Computed values

At the DFT-PBEsol level, BSbO4 in I41/amd shows a m_h* (harmonic average over directions) of 1.642 m₀, a Voigt–Reuss–Hill shear modulus of 123.9 GPa, an aggregate Young's modulus Y (VRH) of 312.9 GPa, an elastic stiffness coefficient c11 of 418.9 GPa and an elastic stiffness coefficient c12 of 10.99 GPa. According to PBE+D3(BJ), monoclinic SnZnO₂ in Pm, No. 6 (under 16 GPa pressure) has a cell volume per atom of 12.5 Å^3/atom. At the DFT-PBE level, Ga3AlO6 in Cm (-2.25% biaxial strain in the (010) plane) shows a calculated band-gap energy of 3.08 eV. In experiments on Al0.5Ga1.5O3 (alloy, monoclinic beta, C2/m), the band gap is 5.15 eV (film, XPS energy loss onset). At the DFT-PBEsol level, orthorhombic PtPdGe₂ in Pmc2₁, No. 26 (uniaxially strained by +1% along [001]) shows a density of electronic states g(E) within roughly 0.2 eV on either side of the Fermi level of 0.275 states/eV per atom, an E_strained − E_unstrained of 0.527 meV/atom and a stress along the uniaxial loading direction (positive for tension) of 1.155 GPa. According to DFT-PBEsol, α-NaS in P6̄2m, No. 189 ((0001) in-plane biaxial strain of +2.4%) has an electron effective mass m* of 0.37 m₀. At the PET-OMat-S (machine-learned potential) level, tetragonal ordered W₀.₇₅Mo₀.₂₅O₃ in P4mm, No. 99 ((001) in-plane biaxial strain of +1%) shows an E_strained − E_unstrained of 4.013 meV/atom and an avg. in-plane stress (+ = tension) of 4.546 GPa. At the DFT-PBE level, orthorhombic TiMo₂CrB₄ in Amm2, No. 38 shows a lattice parameter along the a axis of 6.081 Å, a unit-cell parameter b of 3.119 Å, a unit cell dimension c of 8.332 Å, a mass density of 7.042 g/cc, a mean nearest-neighbour (NN) spacing of 2.047 Å and a d_min(Mo–first shell) of 2.284 Å. At the DFT-PBE level, tetragonal In₂Ga₂Al₃As₇ in I4̄m2, No. 119 shows a cell volume per atom of 25.7 Å^3/atom. At the HSEsol level, a 2D form of BiSBr (biaxial in-plane strain ε = +0.75%) shows a calculated lowest direct band-gap energy E_dir of 2.336 eV. According to rev-vdW-DF2, monoclinic BiMnTe₃ in C2/m, No. 12 has a cell volume per atom of 29.9 Å^3/atom. According to GW (G0W0 from PBE), rhombohedral GeSe (remark: doubtful: the step to a band edge, which was taken from another method's bands, may not hold here) has a calculated lowest direct band-gap energy E_dir of 0.234 eV. In experiments on GeSe (Pnma), the smallest direct gap is 1.15 eV (single crystal, room-temperature absorption). According to DFT-r2SCAN, tetragonal Zr₂GeO₆ in I4/mmm, No. 139 has a mass density of 6.212 g/cc, a mean nearest-neighbour (NN) spacing of 2.152 Å, a lattice parameter along the a axis of 3.534 Å, a unit cell dimension c of 15.03 Å and a ⟨d_NN⟩ (Ge site, 8-fold coordination) of 2.128 Å. According to GW (G0W0 from PBE), triclinic TeSe₅ in P1, No. 1 (under uniaxial strain of -3% in the [001] direction, other dimensions fixed) has a calculated band-gap energy of 0.70 eV. At the DFT (LDA) level, orthorhombic CsCdClI₂ in Pmmm, No. 47 ((010) in-plane biaxial strain of +0.5%) shows a m_h* (harmonic average over directions) of 0.611 m₀. According to PET-OMat-S (machine-learned potential), ZrSiO4 in F-43m has a frequency of the highest optical mode at Γ in the computed cell of 1101 cm^-1. At the HSE06@PBE level, hexagonal SiC in P6̄m2, No. 187 shows a calculated lowest direct band-gap energy E_dir of 2.667 eV. Experiment gives SiC (3C, F-43m) a smallest direct gap of 6.0 eV (298 K).